{"compound": "Zr2Co3Ni", "space_group": "R-3m", "method": "EAM (force field)", "volume [Å³/atom]": 14}
{"compound": "YFe3", "space_group": "R-3m, no. 166", "method": "SevenNet-l3i5 (machine-learned potential)", "volume [Å³/atom]": 15}
{"compound": "hcp elemental cadmium", "system": "at 4.5 GPa", "lab value": "Cd (P63/mmc) at ambient pressure: volume 21.59 Å³/atom (diffraction)", "method": "PBEsol", "remark": "doubtful: the k-mesh, or the interpolation on it, may be too coarse", "volume [Å³/atom]": 20}
{"compound": "MgLa2FeO6", "space_group": "R-3", "method": "r²SCAN", "volume [Å³/atom]": 11}
{"compound": "AgAlGeO4", "space_group": "I-4, no. 82", "system": "+2.4% biaxial strain in the (001) plane", "method": "CHGNet 0.3.0 (machine-learned potential)", "volume [Å³/atom]": 15}
{"compound": "Ti2CoPt2CuAl2", "space_group": "P-4m2", "method": "PBEsol", "remark": "not the ground state", "volume [Å³/atom]": 14}
{"compound": "CuInSnTeSe3", "space_group": "P1, no. 1", "system": "+1.2% uniaxial strain along [010]", "method": "r²SCAN", "volume [Å³/atom]": 29}
{"compound": "CoCu2Al4", "space_group": "C2/m", "system": "+1% biaxial strain in the (001) plane", "method": "MACE-MPA-0 (machine-learned potential)", "volume [Å³/atom]": 14}
{"compound": "MoCoGaC", "space_group": "P6_3mc, no. 186", "method": "r2SCAN+rVV10", "volume [Å³/atom]": 12}
{"compound": "Pb3ZrTi2O9", "space_group": "P4/mmm, no. 123", "system": "at 6 GPa", "method": "PBEsol", "volume [Å³/atom]": 12}
{"compound": "RbBe4As3", "space_group": "P4/mmm", "method": "PBEsol", "volume [Å³/atom]": 18}
{"compound": "Fe5GaGe2", "space_group": "I4/mmm, no. 139", "method": "PBEsol", "volume [Å³/atom]": 11}